DFT results

Mg2Zn2TeSe3 (Fmm2) (-1.5% isotropic strain within the (001) plane) was studied in SevenNet-0 (machine-learned potential), where its volume per atom equals 26 Å³ per atom.
Mg3As2 (magnesium arsenide) (Pn-3m) (+0.8% isotropic strain within the (001) plane) was studied in r2SCAN, where its volume per atom equals 24 Å³ per atom. Experiment gives unstrained Mg3As2 (Pn-3m) a volume of 22.70 Å³/atom (diffraction).
Ta2SiGe (Pmmm) (external pressure of 6 GPa) was studied in PBE, where its volume per atom equals 16 Å³ per atom.
Within rev-vdW-DF2, SnZr2Te6 (P-3m1) is found to have a volume per atom of 31 Å³ per atom.